{"formula": "IrB", "sg": "P-6m2", "xc": "DFT-r2SCAN", "hyperbolic bandwidth [eV]": 0.00, "chroma √(a*² + b*²)": 4, "L* colour parameter": 77, "red–green coordinate a*": 2, "b* component in CIE L*a*b* color space": 4, "smallest principal value of ħω_p [eV]": 4.01}
{"formula": "Mo6CuGe", "sg": "Pm-3", "case": "element: Ge", "xc": "a learned potential, harmonic, on a structure that the potential relaxed and DFT didn't", "wavenumber of the lowest-lying q = 0 optical phonon computed with an ML potential (negative for an unstable mode) [1/cm]": 144, "highest Γ-point phonon frequency without LO-TO splitting (machine-learning potential) [1/cm]": 283, "minimum phonon frequency over cell-doubling q-points with a machine-learned interatomic potential (negative values denote imaginary frequencies) [1/cm]": 95, "MLIP minimum phonon frequency ω_min (negative if imaginary, otherwise 0) [1/cm]": 0, "maximum phonon frequency (machine-learning potential) [1/cm]": 301, "mean phonon frequency ⟨ω⟩ (MLIP) [1/cm]": 192}
{"formula": "Re5TaTe8", "sg": "P1", "case": "temperature: 600, bands: hse06, carriers: holes, doping: 19", "xc": "strained cells' stresses (r²SCAN+rVV10)", "longitudinal modulus used as AMSET input [GPa]": 91}
{"formula": "rubidium molybdate", "sg": "C2/m", "xc": "DFT-r2SCAN", "atomic volume [Å³/atom]": 20, "experimental value": "volume = 20.24 Å³/atom (diffraction)"}